Formula	Symmetry	System	Theory	Remark	Result	experiment
Cs2Fe4SbP3	Amm2, no. 38	-	PBEsol	-	E_form -0.41 eV/atom	-
Mg2Rh3Si	Cmmm, no. 65	(010) surface, slab thickness = 19.0 Å	HSE06	-	workfunction 4.41 eV	-
Sr2NiGe	R3m, no. 160	(11-20) surface, slab thickness = 8.4 Å	PBEsol	-	calculated band gap Eg 0.00 eV	-
WMoSTe3	Pm	-	r2SCAN	-	DOS near EF (about ±0.4 eV) 0.281 states/eV per atom	-
InSbTe2	P4/mmm, no. 123	Si_Sb center, substitution level 1/8	PBEsol	doubtful	ΔE_sub 0.66 eV	-
GeBi2Te4	I-4m2, no. 119	-	r2SCAN	-	volume 33.6 Å³ per atom	GeBi2Te4 (R-3m): volume 29.61 Å³/atom (diffraction)
ScNi2Al2	P4/nmm, no. 129	-	HSE06	-	DOS near EF (about ±0.4 eV) 0.469 states/eV per atom	-
NaTlO2	I41/amd	(101) surface, 4.3 Å film	PBEsol	-	conduction band minimum below the vacuum level 3.34 eV	-
cobalt distannide	I4/mcm, no. 140	Pt_Sn center, substitution level 1/16	optB88-vdW	-	DOS near EF (about ±0.4 eV) 0.703 states/eV per atom	-
TaMo4N5	Amm2, no. 38	V_N^0 center (site 2 of 5), 50 atoms/cell	HSEsol	-	DOS near EF (about ±0.4 eV) 0.387 states/eV per atom	-
LaAgZn2	Fm-3m, no. 225	Sn_Zn center, substitution level 1/16	HSE06	-	DOS near EF (about ±0.4 eV) 0.368 states/eV per atom	-
InGa2Al5As8	Cm	Tl substituting for Al (site 1 of 5), 1 in 10	B3LYP+SOC	-	calculated maximum gap around the Fermi energy 1.738 eV; calculated energy gap between occupied and unoccupied states 1.738 eV	-
AgZnPS4	I-4, no. 82	-	HSE06	-	calculated maximum gap around the Fermi energy 3.635 eV; calculated energy gap between occupied and unoccupied states 3.635 eV	AgZnPS4 (phase not stated): band gap 2.76 eV
Sc5RhAg4	P4/mmm, no. 123	Ta_Sc center (next to 8 Ag), substitution level 1/20	r2SCAN	-	lattice constant a 3.332 angstrom; c-axis length 17.21 angstrom; average nearest-neighbor distance at the 8-coordinate dopant site 2.833 angstrom; per-atom volume change ΔV/V0 -0.545 %	-
TaRu5Si4	P4/mmm, no. 123	(110) surface, slab thickness = 8.2 Å	HSE06	doubtful: it includes the strain energy of another functional's geometry	surface formation energy 2.23 J/m^2	-
Pt4Si	P4/nmm	(100) surface, 3.9 Å film	HSEsol	-	calculated band gap Eg 0.00 eV	-
andalusite (Al2SiO5)	-	H_O center (site 4 of 4), substitution level 1/20	PBEsol	-	calculated maximum gap around the Fermi energy 2.857 eV; calculated energy gap between occupied and unoccupied states 0.860 eV	undoped Al2SiO5 (andalusite, Pnnm): band gap 9.2 eV (300 K, normal-incidence specular reflectance)
SrMgAuAg	R3m, no. 160	-	v2-sregTM	-	calculated band gap Eg 0.00 eV	-
ilmenite cadmium metastannate	-	Zr_Sn center, doped with 25% zirconium	WC	-	calculated maximum gap around the Fermi energy 1.581 eV; calculated energy gap between occupied and unoccupied states 1.581 eV	undoped CdSnO3 (ilmenite, R-3): band gap 3.07 eV
Al2BP3	Imm2, no. 44	(100) surface, slab thickness = 9.0 Å	r2SCAN	-	IP 5.74 eV	-
Bi4Sb2SeTe8	P3m1, no. 156	Sb_i^0 center, 45 atoms/cell	r²SCAN+D3(BJ)	-	maximum host-atom displacement 0.468 angstrom	-
Zr3Ti2Sb3	P6_3/mcm, no. 193	vanadium on the titanium site, substitution level 1/8	r2SCAN	-	DOS near EF (about ±0.4 eV) 0.843 states/eV per atom	-
LaCoC	P4_2/mmc, no. 131	C_i^0 center, 24 atoms/cell	r2SCAN	-	DOS near EF (about ±0.4 eV) 0.561 states/eV per atom	-
Ba2PtAl	R3m	(11-20) surface, 4.4 Å film	LDA	doubtful: it includes the strain energy of another functional's geometry	surface formation energy 0.52 J/m^2	-
AlP3	-	(10-11) surface slab, ca. 10 Å thick, outermost aluminum exchanged for indium	LDA	-	IP 4.29 eV	-
B-V2O5	C2/c	Pt substituting for V, 12.5% Pt	r²SCAN+D3(BJ)-ATM	-	net spin magnetic moment per cell 1 μB; highest spin magnetic moment among all atomic sites 0.301 μB	-
RuAgO4	C2/c, no. 15	Co_Ru center, substitution level 1/4	r²SCAN+rVV10	-	DOS near EF (about ±0.4 eV) 0.403 states/eV per atom	-
HfNb2VC4	I4/mmm, no. 139	-	MACE-MPA-0 (machine-learned potential)	-	E_form -0.63 eV/atom	-
Zr2Fe8SiGe3	Amm2, no. 38	-	HSE06	-	DOS near EF (about ±0.4 eV) 0.380 states/eV per atom; spin polarization near EF -34.52 %; highest spin magnetic moment among all atomic sites 3.086 μB	-
Ti3HfCN3	Amm2, no. 38	V_N^0 center (next to 1 Hf and 5 Ti), 32 atoms/cell	PBEsol	-	DOS near EF (about ±0.4 eV) 0.360 states/eV per atom	-
Nb2RhS6	C2/m	-	HSE06+D3(BJ)	-	DOS near EF (about ±0.2 eV) 0.164 states/eV per atom	-
Ni3Se4O10Cl2	C2/m, no. 12	Bi_Se center, substitution level 1/8	r²SCAN+rVV10	not the ground state; doubtful: it includes the strain energy of another functional's geometry	ΔE_sub 0.32 eV	-